[HSE06] tetragonal Cs₂GaH₄F [P4/mmm]: a = 6.226 Å, c-axis lattice parameter = 4.268 Å, crystal density = 3.599 g/cc, nearest-neighbor distance averaged over all atoms = 2.118 Å, average bond length from F to its 2 closest atoms = 2.134 Å
[r2SCAN] SiC2N4 [Pn-3m], Li substituting for C, 1 in 16: a = 6.652 Å, average of the 2 shortest interatomic distances from the doping site = 1.884 Å, relative change in volume per atom = 0.103 %
[r2SCAN] monoclinic Y₂Rh₃Sn₅ [P2₁], Cd-on-Sn substitution (site 5 of 5), 1 in 20: a = 4.420 Å, lattice parameter b = 7.180 Å, c-axis lattice parameter = 13.43 Å, average of the 12 shortest interatomic distances from the doping site = 3.095 Å, relative change in volume per atom = 0.016 %
[r2SCAN] Si3Ge2Sn [I-4m2], As substituting for Sn, 11.1% As: a = 4.011 Å, c-axis lattice parameter = 17.13 Å, average of the 4 shortest interatomic distances from the doping site = 2.514 Å, relative change in volume per atom = -0.642 %
[HSE06] langasite-type Ca₃Al₃Si₂NbO₁₄, Ge-on-Al substitution, 1 in 6: a = 8.010 Å, c-axis lattice parameter = 4.962 Å, average of the 4 shortest interatomic distances from the doping site = 1.796 Å, relative change in volume per atom = 0.724 %
[r2SCAN] monoclinic Cu₂GeSSe₂ [Cm]: a = 6.682 Å, lattice parameter b = 11.57 Å, c-axis lattice parameter = 3.920 Å
[HSE06] tetragonal Sr₂ScO₃Cl [P4/nmm]: a = 4.086 Å, c-axis lattice parameter = 14.18 Å, crystal density = 4.261 g/cc, nearest-neighbor distance averaged over all atoms = 2.291 Å, minimum atomic pair distance r_min = 1.974 Å; vs measured: a = 4.081, c = 14.111 Å (single crystal, X-ray diffraction)
[r2SCAN] trigonal Hf₃Zr₃PdSb₂ [P31m]: a = 7.791 Å, c-axis lattice parameter = 3.690 Å
[r2SCAN] tetragonal Pt₅GaAs [P4/mmm], Sn-on-As substitution, 1 in 4: a = 3.952 Å, c-axis lattice parameter = 7.179 Å, average of the 8 shortest interatomic distances from the doping site = 2.636 Å, relative change in volume per atom = 1.776 %
[r2SCAN] hexagonal FrYPo₂ [P6₃/mmc], I-on-Po substitution, 6.25% I: a = 4.639 Å, c-axis lattice parameter = 18.53 Å, average of the 3 shortest interatomic distances from the doping site = 3.296 Å, relative change in volume per atom = -0.579 %
[HSE06] tetragonal CsNa₂SbSe₄ [I4̄2m], P-on-Se substitution, 1 in 16: a = 7.687 Å, c-axis lattice parameter = 9.339 Å, mean dopant–nearest-neighbour distance = 2.442 Å, relative change in volume per atom = 0.066 %
[r2SCAN] hexagonal HfAuAl [P6₃/mmc]: a = 4.419 Å, c-axis lattice parameter = 6.329 Å, crystal density = 12.49 g/cc, nearest-neighbor distance averaged over all atoms = 2.701 Å, minimum atomic pair distance r_min = 2.551 Å
[r2SCAN+D3(BJ)] orthorhombic ordered InSe₀.₇₅S₀.₂₅ [Imm2], Sb-on-Se substitution (site 1 of 3), 1 in 12: a = 4.017 Å, lattice parameter b = 33.26 Å, c-axis lattice parameter = 6.959 Å, average of the 3 shortest interatomic distances from the doping site = 2.763 Å, relative change in volume per atom = 0.919 %
[r2SCAN] tetragonal Sr₂CuO₂ClBr [I4mm], La-on-Sr substitution (site 1 of 2), 1 in 10: a = 3.985 Å, c-axis lattice parameter = 16.80 Å, average of the 4 shortest interatomic distances from the doping site = 2.420 Å, relative change in volume per atom = 0.754 %
[r2SCAN] triclinic ScHf₅N₅ [P1̄]: a = 4.539 Å, lattice parameter b = 5.531 Å, c-axis lattice parameter = 6.362 Å
[r2SCAN] tetragonal SrRhAl₄Si₂ [P4/mmm], Ga-on-Al substitution, 1 in 16: a = 4.205 Å, c-axis lattice parameter = 8.310 Å, average of the 9 shortest interatomic distances from the doping site = 2.780 Å, relative change in volume per atom = 0.009 %